{"formula": "Cs2Sb", "sg": "Pnma", "xc": "rev-vdW-DF2", "volume [Å³/atom]": 47.4, "observed": "volume = 46.27 Å³/atom (diffraction)"}
{"formula": "monoclinic WO2", "sg": "P21/c", "xc": "HSE06+D3", "volume [Å³/atom]": 10.8, "observed": "volume = 11.09 Å³/atom (diffraction)"}
{"formula": "Ag2Nb(S2)(P2S6)", "sg": "Pnma", "xc": "PBE0", "volume [Å³/atom]": 21.9, "observed": "volume = 20.92 Å³/atom (diffraction)"}
{"formula": "Ba6Al4(B6O13)(B6O14)(BO3)2", "sg": "P-1", "xc": "vdW-DF3-opt2", "volume [Å³/atom]": 12.5, "observed": "volume = 12.44 Å³/atom (290 K, diffraction)"}
{"formula": "Ta5Ge3", "sg": "I4/mcm", "xc": "MACE-MPA-0 (a learned potential that was trained on PBE), at its own relaxed structure and not DFT's", "volume [Å³/atom]": 16.6}
{"formula": "TiMn2", "sg": "P63/mmc", "xc": "rev-vdW-DF2", "volume [Å³/atom]": 12.4, "observed": "volume = 13.27 Å³/atom (diffraction)"}
{"formula": "CaB6", "sg": "Pm-3m", "xc": "LDA", "volume [Å³/atom]": 9.8, "observed": "volume = 10.21 Å³/atom (diffraction)"}
{"formula": "orthorhombic PdS2", "xc": "r²SCANh", "volume [Å³/atom]": 20.2, "observed": "volume = 18.99 Å³/atom (diffraction)"}
{"formula": "PrB6", "sg": "Pm-3m", "xc": "B3LYP", "volume [Å³/atom]": 10.2, "observed": "volume = 10.00 Å³/atom (diffraction)"}
{"formula": "B6P", "sg": "R-3m", "xc": "revPBE", "volume [Å³/atom]": 8.9}
{"formula": "BiSeI", "sg": "Pnma", "xc": "PBE0", "volume [Å³/atom]": 36.2, "observed": "volume = 32.34 Å³/atom (293 K, diffraction)"}
{"formula": "full-Heusler Ni2VSn", "xc": "LDA", "volume [Å³/atom]": 12.8, "observed": "volume = 13.74 Å³/atom (diffraction)"}
{"formula": "NaMgF3", "sg": "Pnma", "xc": "RPBE", "volume [Å³/atom]": 12.4, "observed": "volume = 11.16 Å³/atom (75 K, diffraction)"}
{"formula": "wurtzite CdSe", "sg": "P63mc", "xc": "BEEF-vdW", "volume [Å³/atom]": 30.5, "observed": "volume = 28.05 Å³/atom (diffraction)"}
{"formula": "monoclinic KLuW2O8", "xc": "revPBE", "volume [Å³/atom]": 13.8, "observed": "volume = 12.78 Å³/atom (293 K, diffraction)"}
{"formula": "ZnSO4·7H2O", "sg": "P212121", "xc": "r²SCAN+D3", "volume [Å³/atom]": 8.6}